compound & space group & system & functional & remark & result & lab value \\
\hline
C6Cl4O2 & P21/c & - & SevenNet-l3i5+D3(BJ) (machine-learned potential) & without LO-TO splitting & highest-frequency Γ mode without LO–TO splitting 1721 cm⁻¹ & highest zone-centre phonon = 1690 cm⁻¹ (powder, FTIR absorption) \\
FeCN2 & Cmcm & - & PBEsol & - & magnetic moment 0.00 μB/atom & - \\
Ni4InGa5 & Cm & - & r²SCAN & - & mean density of states in a window of roughly ±0.2 eV centred on E_F 0.259 states/eV per atom & - \\
BaCu4P2 & R-3m & -3% biaxial strain in the (0001) plane & r²SCAN & - & volume per atom 16.0 Å³/atom & - \\
Zr2TiCo2Si3 & Cmc21 & -1% biaxial strain in the (001) plane & r²SCAN & - & mean density of states in a window of roughly ±0.4 eV centred on E_F 0.724 states/eV per atom; strain energy per atom 3.517 meV/atom; half-trace of the in-plane stress tensor (compression negative) -3.820 GPa & - \\
ordered W0.5Mo0.5S2 & Pmma & - & GFN1-xTB (tight binding) & doubtful: it relaxed to a cell whose proportions differ from the given one's by over 8% & volume per atom 17.3 Å³/atom & - \\
CsRbSb2O5 & P1 & - & WC & doubtful: it includes the strain energy of another functional's geometry & formation energy per atom -1.58 eV atom⁻¹ & - \\
Ti2Ni2Au & P4/mbm & - & EAM (force field) & without LO-TO splitting & highest-frequency Γ mode without LO–TO splitting 326 cm⁻¹ & - \\
UFe4Si4 & I4/m & - & HSE06 & not the ground state & magnetic moment 0.23 μB/atom & - \\
NpCuTe2 & P21/c & - & PET-OMat-S (machine-learned potential) & doubtful: it relaxed to a cell whose proportions differ from the given one's by over 8% & G_Hill 20.60 GPa; E_VRH 52.92 GPa; Hill-averaged Poisson ratio 0.285; aggregate compressional wave velocity V_P 2.799 km s⁻¹; polycrystalline transverse sound velocity 1.536 km s⁻¹; Debye temperature Θ_D from the average sound velocity 171.1 K & - \\
Ga5N2P2As & Imm2 & - & r²SCAN & - & first-shell P bond distance (max.) 2.314 angstrom & - \\
Pd7Al & I4/mmm & +1.6% biaxial strain in the (001) plane & GFN1-xTB (tight binding) & - & strain energy per atom 2.167 meV/atom; half-trace of the in-plane stress tensor (compression negative) 0.822 GPa & - \\
Sc2S2Te & P-3m1 & - & r²SCAN & - & frequency of the lowest Γ-point optical mode (negative values denote imaginary frequencies) 77.28 cm⁻¹ & - \\
ordered Sr0.75Ca0.25O3 & C2 & - & r²SCAN & - & d_min(Ca–first shell) 2.362 angstrom; first-shell Ca bond distance (max.) 2.417 angstrom & - \\
Ti2W2Co2NiPt & Cmmm & -0.5% biaxial strain in the (001) plane & r²SCAN & - & first-shell Pt bond distance (max.) 2.801 angstrom; ε_⊥ (normal to the (001) plane) 0.622 % & - \\
ordered NbPtSe2.5Te1.5 & P3m1 & - & rev-vdW-DF2 & - & formation energy per atom -0.48 eV atom⁻¹ & - \\
RaO & P63/mmc & - & PBEsol & - & electron effective mass 0.23 m_0 & - \\
ordered Mg0.6Hg0.4S0.2Te0.8 & R3m & - & r²SCAN & without LO-TO splitting & highest-frequency Γ mode without LO–TO splitting 292 cm⁻¹ & - \\
scheelite-type ErAsO4 & - & - & PBEsol & - & volume per atom 11.4 Å³/atom & - \\
monoclinic copper germanium sulfide & Cc & - & PBEsol & - & volume per atom 17.9 Å³/atom & - \\
CrPt6Ga & P4/mmm & - & OFR2 & - & mean density of states in a window of roughly ±0.2 eV centred on E_F 1.068 states/eV per atom; spin polarization near E_F 43.56 %; largest on-site spin moment 2.808 μ_B & - \\
Pd5Zn4Al & P4/mmm & - & r²SCAN & - & volume per atom 14.0 Å³/atom & - \\
CoTaMo4 & Cmmm & - & AM05 & - & mean density of states in a window of roughly ±0.2 eV centred on E_F 1.054 states/eV per atom; spin polarization near E_F 3.83 %; largest on-site spin moment 1.354 μ_B & - \\
ZrTaNi2Si4 & P4mm & - & PET-OMat-S (machine-learned potential) & - & elastic tensor component C44 118.5 GPa; Hill-averaged Poisson ratio 0.258; aggregate compressional wave velocity V_P 6.145 km s⁻¹; polycrystalline transverse sound velocity 3.511 km s⁻¹; Debye temperature Θ_D from the average sound velocity 476.4 K & - \\
ordered Mg0.25Hg0.75S & R3m & on the lattice of MgCd3S4 & HSE06 & - & calculated minimum direct energy gap 0.999 eV & - \\
CrGaB2O6 & R-3 & - & PBEsol & doubtful & electron effective mass 2.37 m_0 & - \\
InAl3STe5 & Cm & - & rVV10 & - & incompressibility 25 GPa & - \\
NiPtBi3 & P21/m & -0.75% uniaxial strain along [001] & HSE06 & - & mean density of states in a window of roughly ±0.2 eV centred on E_F 0.426 states/eV per atom; strain energy per atom 0.002 meV/atom; uniaxial tensile stress (negative in compression) -0.201 GPa & - \\
Sc2TiN3 & Cmcm & - & HSE12s & - & mean density of states in a window of roughly ±0.4 eV centred on E_F 0.184 states/eV per atom & - \\
LaRu2Si & Cmcm & - & optPBE-vdW & - & mean density of states in a window of roughly ±0.2 eV centred on E_F 0.648 states/eV per atom & - \\
vanadium monotelluride & Cmcm & -1% biaxial strain in the (001) plane & HSE12s & - & largest on-site spin moment 2.541 μ_B & - \\
MgLi8 & I4/mmm & - & r²SCAN & - & mean density of states in a window of roughly ±0.2 eV centred on E_F 0.426 states/eV per atom & - \\